We ran PBE on scheelite-type NaO4I (I41/a, #88) (remark: without LO-TO splitting) and found that its maximum zone-center phonon frequency (no LO-TO splitting) is 798 cm-1. In experiments on it, the highest zone-centre phonon is 847.3 cm⁻¹ (powder, 293 K, Raman).

When orthorhombic Fe3Co5 (Pmm2, #25) is calculated with PET-OMat-S (machine-learned potential) (remark: without LO-TO splitting), the maximum zone-center phonon frequency (no LO-TO splitting) is 323 cm-1.

When cubic SrTiO3 (Pm-3m) (+0.75% shear strain between [110] and [001]) is calculated with PBEsol (remark: without LO-TO splitting), the maximum zone-center phonon frequency (no LO-TO splitting) is 536 cm-1. As measured, unstrained SrTiO3 (cubic perovskite, Pm-3m) has a highest zone-centre phonon of 546.1 cm⁻¹ (single crystal, 300 K, FTIR reflectivity).

When trigonal BaSb2O6 (P-31m, #162) (+2.4% biaxial strain in the (0001) plane, other dimensions held) is calculated with PBE (remark: without LO-TO splitting), the maximum zone-center phonon frequency (no LO-TO splitting) is 597 cm-1.

When tetragonal ordered CdS0.5Te0.5 (P-4m2, #115) (+0.5% biaxial strain in the (110) plane) is calculated with PET-OMat-S (machine-learned potential) (remark: without LO-TO splitting), the maximum zone-center phonon frequency (no LO-TO splitting) is 220 cm-1.

We ran MEAM (force field) on hexagonal close-packed Ni (-0.8% uniaxial strain along [1-100]) (remark: without LO-TO splitting) and found that its maximum zone-center phonon frequency (no LO-TO splitting) is 309 cm-1.

When trigonal TiAsCl (P3m1, #156) (+2% biaxial strain in the (0001) plane) is calculated with PBE+D3(BJ) (remark: without LO-TO splitting), the maximum zone-center phonon frequency (no LO-TO splitting) is 315 cm-1.

We ran PET-OMat-S (machine-learned potential) on CrB-type CaSi (Cmcm, #63) (at 2 GPa) (remark: without LO-TO splitting) and found that its maximum zone-center phonon frequency (no LO-TO splitting) is 394 cm-1. In the lab, CaSi (Cmcm) shows a highest zone-centre phonon of 355.9 cm⁻¹ (film, micro-Raman at room temperature).

We ran SevenNet-l3i5 (machine-learned potential) on cubic ThPdSn (F-43m, #216) (on the lattice of ThNiSn) (remark: without LO-TO splitting) and found that its maximum zone-center phonon frequency (no LO-TO splitting) is 146 cm-1.

We ran PBEsol on rutile MgF2 (+1% biaxial strain in the (001) plane, other dimensions held) (remark: without LO-TO splitting) and found that its maximum zone-center phonon frequency (no LO-TO splitting) is 490 cm-1. As measured, unstrained MgF2 (rutile, P42/mnm) has a highest zone-centre phonon of 511.2 cm⁻¹ (single crystal, 300 K, Raman spectroscopy).

We ran PBEsol on perovskite KTaO3 (-1.5% uniaxial strain along [110]) (remark: without LO-TO splitting) and found that its maximum zone-center phonon frequency (no LO-TO splitting) is 557 cm-1. Measurements on unstrained KTaO3 (Pm-3m) find a highest zone-centre phonon of 546 cm⁻¹ (single crystal, 300 K, hyper-Raman scattering).

When orthorhombic GaB2AsSb2 (Imm2, #44) is calculated with PET-OMat-S (machine-learned potential) (remark: without LO-TO splitting), the maximum zone-center phonon frequency (no LO-TO splitting) is 593 cm-1.

We ran CHGNet 0.3.0 (machine-learned potential) on BaPd2Sb2 (P4/mmm) (+1% biaxial strain in the (001) plane) (remark: without LO-TO splitting) and found that its maximum zone-center phonon frequency (no LO-TO splitting) is 161 cm-1.

We ran rev-vdW-DF2 on CdCl2-type NiCl2 (R-3m, #166) (remark: without LO-TO splitting) and found that its maximum zone-center phonon frequency (no LO-TO splitting) is 261 cm-1.

When SrMgO2 (P4/mmm) is calculated with MACE-MPA-0 (machine-learned potential) (remark: without LO-TO splitting), the maximum zone-center phonon frequency (no LO-TO splitting) is 454 cm-1.

We ran PBEsol on trigonal In3PAsSb (P3m1, #156) (remark: without LO-TO splitting) and found that its maximum zone-center phonon frequency (no LO-TO splitting) is 300 cm-1.

When CuH4VO4 (P-1) is calculated with rVV10 (remark: without LO-TO splitting), the maximum zone-center phonon frequency (no LO-TO splitting) is 3486 cm-1.

When LaScSi2O7 (C2) is calculated with PBE (remark: without LO-TO splitting), the maximum zone-center phonon frequency (no LO-TO splitting) is 930 cm-1.

We ran PET-MAD-S 1.6 (machine-learned potential) on monoclinic BaMgF2Br2 (Cm, #8) (remark: without LO-TO splitting) and found that its maximum zone-center phonon frequency (no LO-TO splitting) is 474 cm-1.

We ran GFN1-xTB (tight binding) on a sheet of BAs (remark: without LO-TO splitting) and found that its maximum zone-center phonon frequency (no LO-TO splitting) is 852 cm-1.

We ran PET-OMat-S+D3(BJ) (machine-learned potential) on trigonal Ga2SiTe (P3m1, #156) (+1% biaxial strain in the (0001) plane) (remark: without LO-TO splitting) and found that its maximum zone-center phonon frequency (no LO-TO splitting) is 358 cm-1.

When trigonal LaYO3 (P3m1, #156) is calculated with optB88-vdW (remark: without LO-TO splitting), the maximum zone-center phonon frequency (no LO-TO splitting) is 490 cm-1.

When tetragonal ZrTiCo2As2 (P-4m2, #115) is calculated with PBEsol (remark: without LO-TO splitting), the maximum zone-center phonon frequency (no LO-TO splitting) is 298 cm-1.

We ran SevenNet-l3i5+D3(BJ) (machine-learned potential) on rhombohedral Al2CS (R3m, #160) (remark: without LO-TO splitting) and found that its maximum zone-center phonon frequency (no LO-TO splitting) is 731 cm-1.

We ran r2SCAN on tetragonal LaIrSi3 (I4mm, #107) (-1.5% biaxial strain in the (110) plane) (remark: without LO-TO splitting) and found that its maximum zone-center phonon frequency (no LO-TO splitting) is 395 cm-1.

When β-NiZn (Pm-3m, #221) is calculated with PBEsol (remark: without LO-TO splitting), the maximum zone-center phonon frequency (no LO-TO splitting) is 254 cm-1.

We ran PBE on tetragonal BaTiO3 (+1% biaxial strain in the (110) plane) (remark: without LO-TO splitting) and found that its maximum zone-center phonon frequency (no LO-TO splitting) is 587 cm-1. Measurements on unstrained BaTiO3 (P4mm) find a highest zone-centre phonon of 515 cm⁻¹ (single crystal, Raman).

We ran PBEsol on rock-salt ScP (at 12 GPa) (remark: without LO-TO splitting) and found that its maximum zone-center phonon frequency (no LO-TO splitting) is 384 cm-1.

When trigonal C5Si (P3m1, #156) (+0.75% biaxial strain in the (0001) plane) is calculated with PBEsol (remark: without LO-TO splitting), the maximum zone-center phonon frequency (no LO-TO splitting) is 1229 cm-1.

When trigonal NiAl2 (P-3m1, #164) (-2.4% uniaxial strain along [0001]) is calculated with rev-vdW-DF2 (remark: without LO-TO splitting), the maximum zone-center phonon frequency (no LO-TO splitting) is 370 cm-1.

When InGaSb2 (P3m1) is calculated with SevenNet-l3i5 (machine-learned potential) (remark: without LO-TO splitting), the maximum zone-center phonon frequency (no LO-TO splitting) is 177 cm-1.

When alpha-Mg3Sb2 (+1% biaxial strain in the (11-20) plane) is calculated with PBEsol+D3(BJ) (remark: without LO-TO splitting), the maximum zone-center phonon frequency (no LO-TO splitting) is 258 cm-1.